{"compound": "ScH₂I", "space_group": "P2₁/c", "method": "an optimally tuned hybrid (PBE-based)", "tuned fraction of short-range exact exchange [%]": 41.6, "quadratic spread of the Wannier function used to tune the functional [Å²]": 2.48}
{"compound": "WLaKO₅", "space_group": "P2₁2₁2₁", "method": "r2SCAN", "mass per unit volume [g/cm³]": 5.30, "signed distance to the hull of all other phases (positive above) [meV/atom]": 79, "cohesive energy per atom [eV atom⁻¹]": 6.17}
{"compound": "Ac₃P₂S", "space_group": "Immm", "method": "r2SCAN+rVV10", "shear modulus of elasticity [GPa]": 44, "Young's modulus of elasticity [GPa]": 109}
{"compound": "AlYTe₃", "space_group": "Cmc2₁", "method": "HSE06+D3", "theoretical smallest direct band-gap energy Eg,dir [eV]": 1.50, "theoretical energy gap including spin-orbit interaction [eV]": 1.24, "mass per unit volume [g/cm³]": 5.15, "signed distance to the hull of all other phases (positive above) [meV/atom]": 48}
{"compound": "Al₃Pm(022̄1) surface", "space_group": "R3̄m", "method": "r2SCAN", "surface energy [J m⁻²]": 1.23}
{"compound": "Cu₉SrSi₄", "space_group": "I4/mcm", "method": "r2SCAN", "mass per unit volume [g/cm³]": 6.80, "signed distance to the hull of all other phases (positive above) [meV/atom]": -59, "cohesive energy per atom [eV atom⁻¹]": 4.21, "total DOS at the Fermi energy [per eV per atom]": 0.16}
{"compound": "Al₂NaKTe₂S₂", "space_group": "P42₁2", "method": "G0W0 from r2SCAN", "theoretical fundamental band gap from G₀W₀ [eV]": 3.77}
{"compound": "RhTa", "space_group": "P4/mmm", "method": "r2SCAN", "average volume per atom [Å³/atom]": 15.6}
{"compound": "W₁₁Cu₂₁Se₄S₄₀(001) surface", "space_group": "P1", "method": "r2SCAN", "surface energy [J m⁻²]": 0.47}
{"compound": "Nb₂TiO₆", "space_group": "P4₂/mnm", "method": "r2SCAN", "average volume per atom [Å³/atom]": 11.4}
{"compound": "GeSi3C4", "space_group": "P63mc", "method": "r2SCAN+rVV10", "B0 [GPa]": 221}
{"compound": "Ni₈Tb₃KAs₈", "space_group": "P4/mmm", "method": "r2SCAN", "shear modulus of elasticity [GPa]": 37, "Young's modulus of elasticity [GPa]": 95}
{"compound": "Ti3N4", "space_group": "P-3m1", "method": "r2SCAN", "mass per unit volume [g/cm³]": 4.97, "cohesive energy per atom [eV atom⁻¹]": 6.25, "total DOS at the Fermi energy [per eV per atom]": 0.31}
{"compound": "CuRh₇Ge₈", "space_group": "Cm", "method": "r2SCAN", "B0 [GPa]": 166}
{"compound": "GaInTeSe", "space_group": "P6̄m2", "method": "the study of doping limits (r2SCAN+rVV10, against HSE06's band edges)", "E_pin(p-type) − E_VBM [eV]": -0.77}
{"compound": "Sc3SiB6", "space_group": "P2/m", "method": "r2SCAN", "formation energy per atom [eV atom⁻¹]": -0.77}
{"compound": "LiCuZnGeS4", "space_group": "Pc", "method": "HSE06", "magnetization M [μB/atom]": 0.00}
{"compound": "Cu₂₄Ge₇Se", "space_group": "Imm2", "method": "r2SCAN", "magnetization M [μB/atom]": 0.00}
{"compound": "IrScO₃", "space_group": "R3̄", "system": "Mg on the Sc site (Mg_Sc)", "method": "r2SCAN, against HSE06's band edges", "acceptor transition level relative to the valence band maximum [eV]": 0.65, "deepest defect level measured from the nearest band edge [eV]": 0.65}
{"compound": "ZnFe2O4", "space_group": "P21/m", "method": "r2SCAN+U", "average volume per atom [Å³/atom]": 13.2, "experiment": "ZnFe2O4 (Fd-3m): volume = 10.74 Å³/atom (diffraction)"}
{"compound": "half-Heusler NiTiSb(100) surface", "method": "r2SCAN", "surface energy [J m⁻²]": 1.37}
{"compound": "Al₃Fe₆Mn", "space_group": "P2₁/m", "method": "r2SCAN", "largest atom-resolved magnetic moment [μB]": 3.26, "spontaneous magnetization [T]": 1.65, "unsigned degree of spin polarisation at EF [%]": 21, "energy change from FM to the most stable non-FM ordering [meV per magnetic atom]": 26}
{"compound": "CuPt₂Si", "space_group": "Pnma", "method": "r2SCAN", "formation energy per atom [eV atom⁻¹]": -0.46}
{"compound": "Ni17AgSn4Se4", "space_group": "P4mm", "method": "r2SCAN", "remark": "the magnetic order is undecided", "magnetization M [μB/atom]": 0.04}
{"compound": "Ti₃₁RhSc₈N₄₀", "space_group": "P4/m", "method": "r2SCAN", "B0 [GPa]": 274}
{"compound": "Zr₄Ag₇O₁₂", "space_group": "P31m", "system": "neutral O vacancy defect (Vac_O)", "method": "r2SCAN", "net magnetic moment of the vacancy supercell relative to the pristine supercell [μB]": 0.00}
{"compound": "Li2Pd3AuH3", "space_group": "P-62m", "method": "r2SCAN+rVV10", "formation energy per atom [eV atom⁻¹]": -0.08}
{"compound": "AlW(PO4)3", "space_group": "R-3", "system": "(01-12) surface", "method": "r2SCAN", "ionisation energy [eV]": 8.10}
{"compound": "ordered Hg₀.₂₅Zn₀.₇₅O", "space_group": "Pmn2₁", "method": "r2SCAN", "formation energy per atom [eV atom⁻¹]": -1.27}
{"compound": "InNbSi", "space_group": "P4/nmm", "method": "r2SCAN", "formation energy per atom [eV atom⁻¹]": -0.14}
{"compound": "Au₅Os₄Re₅Hf₁₂(001) surface", "space_group": "C2/m", "method": "r2SCAN", "remark": "on the HfAu side of (001), next to Hf", "final-state energy for H₂O dissociation onto adjacent sites (r2SCAN) [eV]": -2.36}
{"compound": "Ag₃Cs₃Sb₂", "space_group": "R3̄m", "method": "HSE06", "theoretical band gap [eV]": 1.78}